When ScBiAlInO6 (R3) is calculated with SevenNet-0 (machine-learned potential), the lowest optical phonon frequency at Γ (imaginary shown as negative) is 76.97 cm-1.

We ran Tersoff (force field) on Si3C (R3m) (10 GPa) and found that its average volume per atom is 13.4 Å3/atom.

When rock-salt calcium selenide (Fm-3m) is calculated with PBE0, the calculated minimum direct energy gap is 4.845 eV. When it is measured, the smallest direct gap is 4.9 eV (NaCl structure, 2 K, at X).

When bcc gold is calculated with DFT (PBE), the average volume per atom is 18.0 Å3/atom. Measurements on Au (Fm-3m) find a volume of 16.96 Å³/atom (diffraction).

We ran DFT (PBE) on Ba2OI2 (Ibam) (remark: doubtful: it includes the strain energy of another functional's geometry) and found that its E_f is -2.28 eV/atom.

We ran MACE-MPA-0 (machine-learned potential) on Zr3MoSi4 (Pm) and found that its average volume per atom is 16.8 Å3/atom.

We ran DFT (r2SCAN) on Ru5NiGe3Si3 (Imm2) (ε_[010] = +1.6%, uniaxial) and found that its longest Si bond length in the first coordination shell is 3.020 angstrom and its average strain perpendicular to the loading direction is -0.576 %.

When MnBiTe3 (C2/m) (+3% shear strain between [001] and [010]) is calculated with DFT-LDA, the maximum spin magnetic moment on a single atom is 3.416 μ_B.

When Li2TaNbO6 (R-3) (ε_[1-100] = +2.4%, uniaxial) is calculated with DFT (PBE), the average volume per atom is 11.0 Å3/atom.

We ran EAM (force field) on Ti2AgCu (P4mm) (remark: doubtful: it relaxed to a cell whose proportions differ from the given one's by over 8%) and found that its average volume per atom is 16.4 Å3/atom.

When Mn2CuAl (Pmmm) is calculated with DFT (PBEsol), the lattice constant a is 2.679 angstrom, the b lattice parameter is 3.547 angstrom, the c-axis lattice parameter is 5.215 angstrom, the volumetric mass density is 6.716 g cm⁻³ and the average distance from each atom to its closest neighbor is 2.565 angstrom.

We ran DFT (r2SCAN) on WSnS4 (P-3m1) (remark: doubtful: it includes the strain energy of another functional's geometry) and found that its E_f is -0.45 eV/atom.

When SnO2 (P6222) is calculated with optB86b-vdW, the calculated band gap is 1.87 eV. In the lab, SnO2 (tetragonal, P42/mnm) shows a band gap of 3.6 eV.

We ran MACE-MPA-0 (machine-learned potential) on a sheet of GeSb2SeTe3 and found that its average in-plane Young's modulus of the sheet is 58.12 N/m.

When InGa3As3Sb (Amm2) (under +4.5% shear between [010] and [100]) is calculated with DFT (PBEsol) (remark: without LO-TO splitting), the top zone-centre optical mode is 253 cm-1.

When Ge3Si (P-6m2) (ε_[0001] = -1.5%, uniaxial) is calculated with HSEsol, the calculated band gap is 0.79 eV.